[the study of adsorption in HSE06+D4 (starting from r2SCAN+rVV10's structures)] monoclinic Cd₂MgTe₃ (space group Cc, monoclinic), (010) slab: energy of adsorption of oxygen from D4-corrected HSE06 = 1.57 eV, energy of adsorption of sulfur from D4-corrected HSE06 = 0.33 eV, difference in adsorption energies ΔE_ads(O) − ΔE_ads(S) from D4-corrected HSE06 = 1.237 eV
[an optimally tuned hybrid (PBE-based, with a spin-orbit correction)] monoclinic CuGe₂P₃ (space group Cc, monoclinic): excess of the minimum direct energy gap over Eg as predicted by the optimally tuned hybrid = 0.42 eV
[DFT (r2SCAN)] orthorhombic ordered Ba₀.₂₅Sr₀.₇₅TiO₃ (space group Pmm2, orthorhombic), (100) slab: surface energy per unit area = 1.23 J/m^2
[DFT (r2SCAN)] rhombohedral Ta₄V₉ (space group R3̄m, rhombohedral), (112̄3) slab: surface energy per unit area = 2.67 J/m^2
[G0W0@r2SCAN, with the vacuum from r2SCAN] stillwellite-type AsBBaO₅, (101̄0) slab: depth of the G0W0 conduction band minimum below the vacuum level at the most stable surface = 1.91 eV, ionisation energy of the most stable surface (G₀W₀) = 9.15 eV
[r2SCAN+rVV10] monoclinic Cu₃S₂Tl (space group C2/m, monoclinic): magnetic moment per atom = 0.00 Bohr magnetons per atom
[derived from HSE06, and from the study of self-trapping (r2SCAN+rVV10, with the carrier's self-interaction removed), with any spin-orbit correction] orthorhombic ordered RbSe₀.₅S₀.₅ (space group Cmcm, orthorhombic): computed bandgap with any SOC correction, minus the depth of the hole polaron level = 1.42 eV
[DFT (r2SCAN)] monoclinic In₂La₅ (space group C2/c, monoclinic), (010) slab: surface energy per unit area = 0.77 J/m^2
[DFT (r2SCAN)] chalcopyrite AuInSe₂: ρ_calc = 7.05 g/cm³, signed distance to the hull of all other phases (positive above) = 96 meV per atom, cohesive energy = 3.10 eV atom⁻¹, DOS(EF) = 0.01 per eV per atom
[DFT (r2SCAN)] tetragonal CuGaMg₂Se₄ (space group I4̄2m, tetragonal): atomic volume = 24.0 Å³/atom
[DD-RSH-CAM with spin-orbit coupling] orthorhombic GeMgO₃ (space group Pbca, orthorhombic): computed band gap = 7.14 eV [observed: optical gap = 5.68 eV (polycrystal, 295 K, diffuse reflectance)]
[r2SCAN+rVV10] zinc-blende CdS (space group F4̄3m, cubic): ρ_calc = 4.80 g/cm³, cohesive energy = 2.97 eV atom⁻¹ [observed: density = 4.82 g/cm³ (cubic); CdS (P63mc): cohesive energy = 132 kcal/mol]
[the study of adsorption in HSE06+D4 (starting from r2SCAN's structures)] rhombohedral CN₃Zr₄ (space group R3̄m, rhombohedral), (011̄8) slab: energy of adsorption of oxygen from D4-corrected HSE06 = -0.81 eV
[r2SCAN+U] NiSeO4·H2O (space group C2/c): ρ_calc = 3.91 g/cm³, signed distance to the hull of all other phases (positive above) = -34 meV per atom [observed: density = 3.932 g/cm³ (298 K, X-ray density, X-ray powder diffraction)]
[r2SCAN, against HSE06's band edges] Y3InO6 (space group R-3), interstitial Al: deepest defect level measured from the nearest band edge = 1.04 eV
[DFT (r2SCAN)] orthorhombic C₃Hf₄O (space group Cmmm, orthorhombic): atomic volume = 12.3 Å³/atom
[r2SCAN+U, with faces that a learned potential relaxed and DFT didn't] monoclinic NiO₄Te (space group P2₁/c, monoclinic): formation energy of a 5 nm nanoparticle from MLIP-relaxed slabs (no DFT relaxation) = -1.091 eV atom⁻¹
[DFT (r2SCAN)] tetragonal Mo₂O₆Ta (space group P4₂/mnm, tetragonal): ρ_calc = 7.50 g/cm³, signed distance to the hull of all other phases (positive above) = 56 meV per atom, cohesive energy = 6.41 eV atom⁻¹
[r2SCAN+U with 1 eV on Ni] monoclinic La₂NiO₆Ti (space group P2₁/c, monoclinic), (010) slab, on: anion, u: Ni 1: adsorption energy of atomic hydrogen on a surface anion = -0.22 eV
[DFT (r2SCAN)] M'-type O₄TaY: formation enthalpy = -3.56 eV atom⁻¹ [observed: formation enthalpy = -2067 kJ/mol, or -3.571 eV/atom (M' monoclinic, powder, 298 K, oxide melt solution calorimetry with literature oxide enthalpies)]
[DFT (r2SCAN)] monoclinic Cs₃InO₃ (space group C2/m, monoclinic): formation enthalpy = -1.52 eV atom⁻¹
[DFT (r2SCAN)] Heusler Co₂GeTi: K0 = 199 GPa
[DFT (r2SCAN)] tetragonal Ge₄Ni₁₅V (space group P4/mmm, tetragonal): ρ_calc = 9.23 g/cm³, signed distance to the hull of all other phases (positive above) = 0 meV per atom, cohesive energy = 4.74 eV atom⁻¹, DOS(EF) = 0.26 per eV per atom
[DFT (PBEsol)] Hf3BN2 (space group Cmcm), (010) surface: work function = 2.13 eV